Simulation summary

compound & symmetry & system & theory & computed E$_{gap}$ [eV] & lab value \\
\hline
defect chalcopyrite cadmium indium telluride & No. 82 & - & DD-r²SCANH & 1.8 & band gap 1.26 eV \\
NaAgAl$_{2}$S$_{4}$ & No. 82 & (001) in-plane biaxial strain of +2% & HSE06 & 3.5 & - \\
In$_{3}$B$_{3}$As$_{4}$Sb$_{2}$ & No. 156 & - & PBEsol & 0.0 & - \\
Mn2CoGa & F-43m & +2.4% biaxial strain in the (001) plane & rSCAN & 0.0 & unstrained Mn2CoGa (F-43m): band gap 0 eV (metallic, no gap) \\
Cs$_{3}$Li$_{2}$Cl$_{5}$ & No. 44 & - & optB88-vdW & 5.2 & - \\
Sb$_{2}$TlO$_{4}$F & No. 12 & - & B3PW91 & 2.3 & - \\
Sc4S4TeSe & C2/m & - & HSE06 & 2.0 & - \\
GeNi$_{3}$Si$_{2}$ & No. 99 & using the PtNi$_{3}$Si$_{2}$ cell parameters & mBEEF & 0.0 & - \\
LaAu2ZnGa & I-4m2 & - & HSE06 & 0.0 & - \\
BaSr$_{2}$CaTe$_{4}$ & No. 10 & - & rMS-RPBEl & 2.1 & - \\
La3YBi4 & Cmmm & +2.25% shear strain between [100] and [001] & HSE06 & 0.0 & - \\
zinc-blende gallium(III) nitride & No. 216 & (110) in-plane biaxial strain of -3% & RS-DDH & 3.2 & unstrained GaN (zincblende, F-43m): band gap 3.24 eV (300 K, direct) \\